{"compound": "Sr4P3", "space_group": "I-43d", "method": "DFT (PBEsol)", "remark": "doubtful: it includes the strain energy of another functional's geometry", "formation energy from the elements [eV atom⁻¹]": -1.0}
{"compound": "SSe₃SnTi", "system": "2D sheet", "method": "r2SCAN meta-GGA", "E_vac − E_F [eV]": 5.9}
{"compound": "N₂SnZn", "space_group": "#160", "method": "PBE+D3(BJ)", "density ρ [g cm⁻³]": 6.413, "average distance from each atom to its closest neighbor [Å]": 2.048, "lattice constant a [Å]": 3.399, "lattice constant c [Å]": 16.46, "mean distance between the Sn site and its first-shell neighbors [Å]": 2.026}
{"compound": "GaB3P4", "space_group": "P-43m", "method": "DFT (PBEsol)", "formation energy from the elements [eV atom⁻¹]": -0.2}
{"compound": "Se₂TaTe₂W", "space_group": "#187", "method": "DFT (PBE)", "density of states within about 0.2 eV of the Fermi energy [states/eV per atom]": 0.509}
{"compound": "Al₂Ga₃InN₆", "space_group": "#8", "system": "+2% uniaxial deformation along [010]", "method": "DFT (PBEsol)", "V/N [A^3/atom]": 12}
{"compound": "Au₂CoNiSn₄", "space_group": "#12", "method": "SevenNet-l3i5 (machine-learned potential)", "formation energy from the elements [eV atom⁻¹]": -0.2}
{"compound": "Cs2ZrF4I2", "space_group": "P4/mmm", "method": "DFT (PBE)", "density ρ [g cm⁻³]": 4.331, "average distance from each atom to its closest neighbor [Å]": 2.702, "lattice constant a [Å]": 4.708, "lattice constant c [Å]": 11.88, "average nearest-neighbor distance at the 8-coordinate I site [Å]": 3.533}
{"compound": "GeSe", "space_group": "P63mc", "method": "rev-vdW-DF2", "V/N [A^3/atom]": 29, "measured": "GeSe (Pnma): volume 22.91 Å³/atom (diffraction)"}
{"compound": "Cl₄Zr", "space_group": "#13", "system": "-2% uniaxial deformation along [100]", "method": "r2SCAN+rVV10", "remark": "doubtful", "direction-averaged hole mass m_h (harmonic mean) [mₑ]": 1.872}
{"compound": "AlAuSSe", "space_group": "#9", "system": "at the lattice parameters of AgAlSSe", "method": "revPBE", "theoretical energy band gap [eV]": 1.6}
{"compound": "CsRbI2", "space_group": "P-3m1", "method": "MACE-MPA-0 (machine-learned potential)", "K_0 [GPa]": 8}
{"compound": "CdZnSe2", "space_group": "Pmc21", "system": "on the lattice of CdZnS2", "method": "DFT (PBE)", "minimum optical phonon frequency ω_min at the Γ point (imaginary modes negative) [cm^-1]": -28.50}
{"compound": "fcc Ni", "system": "-0.8% uniaxial deformation along [001]", "method": "DFT (PBE)", "density of states within about 0.2 eV of the Fermi energy [states/eV per atom]": 1.546, "average Fermi velocity [10⁵ m/s]": 3.024, "degree of spin polarisation around E_F [%]": -78.36, "largest on-site spin moment [Bohr magnetons]": 0.642, "measured": "unstrained Ni (fcc, Fm-3m): ordered moment 0.6 μB (for Ni, 0 K, neutron diffraction)"}
{"compound": "NiSi", "space_group": "#194", "system": "from an initial WZ structure", "method": "GFN1-xTB (tight binding)", "V/N [A^3/atom]": 16, "measured": "NiSi (Pnma): volume 12.15 Å³/atom (diffraction)"}
{"compound": "C₆Si₅Sn", "space_group": "#156", "system": "+1.6% uniaxial deformation along [0001]", "method": "PBE0@PBE", "theoretical minimum direct band gap [eV]": 3.938}
{"compound": "cubic BiLi₃", "system": "under biaxial strain of +2.4% in the (001) plane, other dimensions fixed", "method": "DFT (PBEsol)", "strain energy E_s [meV/atom]": 3.310, "⟨σ_∥⟩ (tension positive) [GPa]": 1.414}
{"compound": "FePtPdNi", "space_group": "Pmmm", "method": "DFT (PBE)", "minimum optical phonon frequency ω_min at the Γ point (imaginary modes negative) [cm^-1]": 111.5}
{"compound": "cubic O₂Zr", "system": "at a pressure of 6 GPa", "method": "r2SCAN meta-GGA", "remark": "without LO-TO splitting", "highest optical phonon frequency at Γ [cm^-1]": 594, "measured": "O2Zr (monoclinic, P21/c) at ambient pressure: highest zone-centre phonon 753 cm⁻¹ (powder, Raman spectroscopy)"}
{"compound": "SnSi3Ge4", "space_group": "P-4m2", "system": "-1.6% uniaxial strain along [001]", "method": "DFT (PBE)", "remark": "doubtful: the gap is so narrow that the bands may be inverted", "direction-averaged hole mass m_h (harmonic mean) [mₑ]": 0.083}
{"compound": "ideal beta-cristobalite O₂Si", "method": "PET-OMAD-S+D3(BJ) (machine-learned potential)", "V/N [A^3/atom]": 17, "measured": "volume 15.04 Å³/atom (diffraction)"}
{"compound": "AsTi", "space_group": "#194", "system": "under biaxial strain of +2% in the (0001) plane, other dimensions fixed", "method": "DFT (PBEsol)", "theoretical energy band gap [eV]": 0.0}
{"compound": "β-ClCu", "system": "+3% biaxial strain parallel to (0001)", "method": "GW (G0W0@LDA)", "theoretical minimum direct band gap [eV]": 1.740, "measured": "unstrained ClCu (F-43m): band gap 3.42 eV (single crystal, direct)"}
{"compound": "C₃GeSn₂", "space_group": "#156", "system": "at a pressure of 2 GPa", "method": "rev-vdW-DF2", "volumetric change [%]": -2.605}
{"compound": "InScSn", "space_group": "#216", "method": "DFT (PBE)", "density ρ [g cm⁻³]": 5.571, "average distance from each atom to its closest neighbor [Å]": 2.998, "lattice constant a [Å]": 6.925, "average nearest-neighbor distance at the 8-coordinate In site [Å]": 2.998}
{"compound": "BaCaO₆Ti₂", "space_group": "#99", "system": "+3% biaxial strain parallel to (001)", "method": "MACE-MPA-0 (machine-learned potential)", "strain energy E_s [meV/atom]": 13.45, "⟨σ_∥⟩ (tension positive) [GPa]": 6.429}
{"compound": "Ag₂Mo₅", "space_group": "#69", "system": "-2.25% biaxial strain parallel to (001)", "method": "r2SCAN meta-GGA", "V/N [A^3/atom]": 16}
{"compound": "laffittite (AgAsHgS₃)", "system": "-1.5% biaxial strain parallel to (001)", "method": "r2SCAN meta-GGA", "direction-averaged hole mass m_h (harmonic mean) [mₑ]": 0.985, "strain energy E_s [meV/atom]": 2.355, "⟨σ_∥⟩ (tension positive) [GPa]": -1.070}
{"compound": "HfPdSi", "space_group": "#62", "method": "PET-OMat-S (machine-learned potential)", "V/N [A^3/atom]": 16, "measured": "volume 16.05 Å³/atom (diffraction)"}
{"compound": "NaP", "space_group": "#123", "method": "MACE-MPA-0 (machine-learned potential)", "single-crystal elastic constant C44 [GPa]": 14.20, "ν_VRH": 0.277, "polycrystalline longitudinal sound velocity [km/s]": 5.399, "polycrystalline transverse sound velocity [km/s]": 2.997, "Debye temperature from elastic wave velocities [K]": 376.6}
{"compound": "Ag₃CdNiSe₄", "space_group": "#215", "system": "-0.5% uniaxial deformation along [001]", "method": "PET-OMat-S (machine-learned potential)", "V/N [A^3/atom]": 25}
{"compound": "hexagonal-diamond Ge", "space_group": "P63/mmc", "method": "HSE06 hybrid DFT", "theoretical energy band gap [eV]": 0.4}